Simulation summary

| Formula | Space group | Method | Result | experimental value |
|---|---|---|---|---|
| CuLaOSe | P4/nmm, tetragonal | HSE06+D3 | cell length a 4.005 Å; c-axis length 8.581 Å | a = 4.067, c = 8.801 Å |
| Cs2AgF4 | Cmce | B3LYP | cell length a 14.368 Å; unit cell dimension b 6.682 Å; c-axis length 6.682 Å | - |